First-principles data

r2SCAN gives PuV4N4 (No. 87) a volume of 11 Å³ per atom.
r2SCAN predicts that Na2MgPt2O6 (No. 12) has a volume of 12 Å³ per atom.
r2SCAN predicts that MgV4AlC2 (No. 187) has a volume of 13 Å³ per atom.
r2SCAN gives RaPtTeO6 (No. 149) a volume of 16 Å³ per atom.
r²SCAN+U predicts that VF2 (No. 136) has a volume of 13 Å³ per atom. Experimentally, it has a volume of 12.44 Å³/atom (diffraction).
r2SCAN predicts that Sc6In2ON (No. 225) has a volume of 18 Å³ per atom.
r2SCAN gives Ag6OF4 (No. 9) a volume of 15 Å³ per atom.
r2SCAN predicts that LaPdBN (P4/nmm) has a volume of 14 Å³ per atom.
r2SCAN gives Ba2Sn8Bi (No. 2) a volume of 32 Å³ per atom.
r2SCAN gives Co3Ga5 (No. 118) a volume of 13 Å³ per atom.
r2SCAN gives TaNi5Cu2 (No. 139) a volume of 11 Å³ per atom.
r²SCAN+U predicts that TiO (No. 8) has a volume of 11 Å³ per atom. Experimentally, TiO (Fm-3m) has a volume of 9.89 Å³/atom (diffraction).
r²SCAN+rVV10 predicts that K2CuIn3Se6 (No. 15) has a volume of 29 Å³ per atom. In the lab, K2CuIn3Se6 (C2/c) shows a volume of 28.88 Å³/atom (293 K, diffraction).
r2SCAN predicts that Y2Rh5Ga4 (No. 69) has a volume of 18 Å³ per atom.
r2SCAN gives FeNiPt4 (No. 65) a volume of 14 Å³ per atom.
r²SCAN+rVV10 predicts that PdZr2Te4 (C2/m) has a volume of 26 Å³ per atom.